Computed values

Compound & Space group & Case & Theory & Remark & Result & observed \\
\hline
Al2BAs3 & P3m1 & - & GGA-PBEsol & - & cell parameter a 3.801 Å; c 9.506 Å & - \\
C54 TiSi2(001) surface & Fddd & slab thickness = 10.6 Å & MACE-MPA-0 (machine-learned potential) & - & surface formation energy 1.76 J m⁻² & - \\
CoC2N2S2 & C2/m & atomically thin sheet, 3 ML & r2SCANh & doubtful & IP 6.32 eV & - \\
RuS2 & Pnnm & Co substituting for Ru, 1 in 8 & r²SCAN & - & cell spin magnetic moment 1 μ_B; largest atomic spin magnetic moment 1.098 μ_B & - \\
simple cubic Ge(001) surface & Pm-3m & slab thickness = 13.5 Å & LDA & - & surface formation energy 0.64 J m⁻² & Ge (Fd-3m): surface energy = 1.06 J/m² ({111} implied) \\
wurtzite GaN(10-10) surface & P6_3mc & slab thickness = 8.3 Å & LDA & - & electron affinity χ 4.20 eV & electron affinity = 4.06 eV ((10-10) face, scanning tunnelling spectroscopy in vacuum) \\
B2 NiAl(110) surface & Pm-3m & slab thickness = 14.3 Å & LDA & doubtful: it includes the strain energy of another functional's geometry & surface formation energy 2.04 J m⁻² & - \\
GaAlN2 & - & (11-20) thin film, approximately 8 Å thick & GGA-PBE & - & electron affinity χ 3.53 eV & - \\
KFeSe2 & C2/c & neutral Se-site vacancy, 32-site supercell & GGA-PBE & - & cell spin magnetic moment 0.000 μ_B; largest atomic spin magnetic moment 3.065 μ_B & - \\
Ni2GeSi(010) surface & Pmc2_1 & slab thickness = 11.2 Å & GGA-PBEsol & - & workfunction 4.48 eV & - \\
NbSnS3Se & P3m1 & - & PBE+D3(BJ) & - & cell parameter a 7.092 Å; c 11.62 Å & - \\
Mg2Hf2ZrTiO10 & Cm & - & GGA-PBEsol & - & density 5.754 g cm⁻³; average nearest-neighbor distance 1.974 Å; cell parameter a 10.15 Å; unit-cell parameter b 3.906 Å; c 10.26 Å; lattice parameter β (conventional cell) 91.08 degrees & - \\